A 2D slab of tetragonal FeTe (P4/nmm) (number of layers: 4) was studied in PBE+D2, where its net magnetization equals 1.09 μ_B/atom.
YHoN2 (P4/mmm) was studied in PBE, where its net magnetization equals 1.01 μ_B/atom.
TiVTe4 (P2/m) was studied in r²SCAN+D3(BJ), where its net magnetization equals 0.26 μ_B/atom.
Within r2SCAN, a thin film exposing the (010) face of FeNiB2 (film thickness ~7 Å, plane indexed on the ordered lattice, Co replacing the outermost Fe atoms) is found to have a net magnetization of 0.33 μ_B/atom.
Within PBE, ilmenite MnCoO3 (remark: not the ground state) is found to have a net magnetization of 1.20 μ_B/atom. Measurements on MnCoO3 (R-3) find a saturation moment per atom of 0.14 μB (ilmenite, approximate, per formula unit).
FeCoB2(100) (Pmn2_1) (d_slab = 6.0 Å) was studied in WC, where its net magnetization equals 0.32 μ_B/atom.
Within LDA, FeCl2 (P4_2/mnm) (remark: not the ground state) is found to have a net magnetization of 1.33 μ_B/atom. When FeCl2 (R-3m) is measured, the saturation moment per atom is 1.467 μB (single crystal, in a saturating field, 4.2 K, saturation magnetisation above the metamagnetic transition).
CoAg(11-20) (P-6m2) (d_slab = 9.3 Å) was studied in PBEsol, where its net magnetization equals 0.87 μ_B/atom.
Within revPBE, CuFeOSe(11-20) (P3m1) (d_slab = 5.2 Å) (remark: not the ground state) is found to have a net magnetization of 0.89 μ_B/atom.
rutile MoO2(001) (P4_2/mnm) (d_slab = 7.9 Å) was studied in LDA (remark: doubtful: the cells may differ in a second way, such as a distortion that only some of them made, so their differences needn't come from the stated change), where its net magnetization equals 0.00 μ_B/atom.
IrNi2Au(110) (Pmmm) (d_slab = 4.3 Å) was studied in PBE (remark: doubtful), where its net magnetization equals 0.54 μ_B/atom.
FeCo3B2 (Fmm2) was studied in r2SCAN, where its net magnetization equals 1.10 μ_B/atom.
Within PBE+D4, a thin film exposing the (101) face of CuO (approximately 8 Å thick, with Se on the outermost O sites) is found to have a net magnetization of 0.05 μ_B/atom.
A 2D slab of CuScAsCl (R3m) (number of layers: 2) was studied in r2SCAN, where its net magnetization equals 0.17 μ_B/atom.
The (0001) surface of CrSn2 (P6422) (7.4 Å film) was studied in LDA, where its net magnetization equals 0.98 μ_B/atom.
The (100) surface of CoPd (Pmmn) (5.3 Å film) was studied in PBEsol, where its net magnetization equals 1.13 μ_B/atom.